DFT results

At the HSE06 level, Hf₂SrO₄F₂ (space group No. 15) shows a calculated energy band gap of 5.90 eV.
According to PBE, Bi₄Ni₅Sc₄ (space group No. 215) has an atomic volume of 19.3 Å³/atom.
At the HSEsol level, LaLiNa₃Br₅ (space group No. 160) shows a formation enthalpy of -1.64 eV atom⁻¹.
At the r2SCAN level, CuPb₄O₅ (space group No. 11) shows a volumetric mass density of 7.85 g/cm^3, a formation energy ΔEcp relative to the most competing phases of 37 meV/atom and a cohesion energy of 4.05 eV atom⁻¹.
At the HSE06 level, SiBr₄ (space group No. 14) shows a calculated energy band gap of 5.37 eV.
According to r2SCAN, KScS₂O₈ (space group No. 147) has a formation enthalpy of -2.21 eV atom⁻¹.
According to r2SCAN+U, MoLiRb₂F₆ (space group No. 225) has a formation enthalpy of -3.04 eV atom⁻¹.
At the r2SCAN level, TaTiN₃ (space group No. 63) shows a formation enthalpy of -1.36 eV atom⁻¹.
At the r2SCAN level, SnVTi₂B₄ (space group No. 187) shows a K0 of 199 GPa.
According to r2SCAN, Li2Pd2PtO7 (space group C2/m) has an O Bader charge of -0.91 e.
At the r2SCAN level, AlTi₆Si (space group No. 187) shows a volumetric mass density of 4.44 g/cm^3, a formation energy ΔEcp relative to the most competing phases of 34 meV/atom, a cohesion energy of 4.93 eV atom⁻¹ and an electronic density of states at the Fermi level N(EF) of 0.61 per eV per atom.
At the r2SCAN level, CuTmO₃ (space group No. 194) shows an atomic volume of 11.8 Å³/atom.
At the r2SCAN level, FeTcMoB₂ (space group No. 65) shows a formation enthalpy of -0.40 eV atom⁻¹.
At the r2SCAN level, CsHfF5 (space group C2/m) shows a volumetric mass density of 5.28 g/cm^3, a formation energy ΔEcp relative to the most competing phases of 77 meV/atom and a cohesion energy of 5.42 eV atom⁻¹.
At the PBE level, InAgS₂ (space group No. 119) shows a volumetric mass density of 2.25 g/cm^3, a formation energy ΔEcp relative to the most competing phases of 250 meV/atom and a cohesion energy of 2.93 eV atom⁻¹. As measured, InAgS2 (chalcopyrite, I-42d) has a density of 5 g/cm³ (X-ray).
At the r2SCAN level, Ir₂Y₃ (space group No. 127) shows a calculated energy band gap of 0.00 eV. Experiment gives Ir2Y3 (I4/mcm) a band gap of 0 eV (a metal, no gap).
At the r2SCAN+rVV10 level, PaTlS₃ (space group No. 227) shows a volumetric mass density of 5.72 g/cm^3, a formation energy ΔEcp relative to the most competing phases of 97 meV/atom and a cohesion energy of 4.98 eV atom⁻¹.
According to r2SCAN, CuRb₃C₄ (space group No. 119) has an electronic dielectric permittivity εel (r2SCAN meta-GGA) of 2.82.
At the r2SCAN level, ZnF₂ (space group No. 122) shows an atomic volume of 23.4 Å³/atom. As measured, ZnF2 (P42/mnm) has a volume of 11.56 Å³/atom (293 K, diffraction).
According to r2SCAN+U, FeMn₂Cl₆ (space group No. 162) has an atomic volume of 23.8 Å³/atom.
According to r2SCAN, Cr₂SiB₂ (space group No. 59) (spin-restricted) has a G of 195 GPa and an E-modulus of 474 GPa.
At the r2SCAN+D4 level, La4C2TeCl2 (space group P-3m1) shows an atomic volume of 26.7 Å³/atom.
According to rev-vdW-DF2, MgNaSb (space group No. 129) has a magnetization M of 0.00 μB/atom.
According to r2SCAN+U, FeMnF₆ (space group No. 13) has a current spin polarization along the optimal direction of 0.0 %, a max. AM spin splitting of 0.00 eV, a mean altermagnetic spin-splitting energy ⟨ΔE⟩ of 0.000 eV and an energy gain of the most stable altermagnetic configuration over the lowest non-altermagnetic one of -13.7 meV per magnetic atom.